[RPBE] ScNbO4 (Cmmm, No. 65): calculated band gap = 2.14 eV; vs experimental value: ScNbO4 (monoclinic wolframite-type, P2/c): band gap = 4.8 eV (powder, UV-vis diffuse reflectance)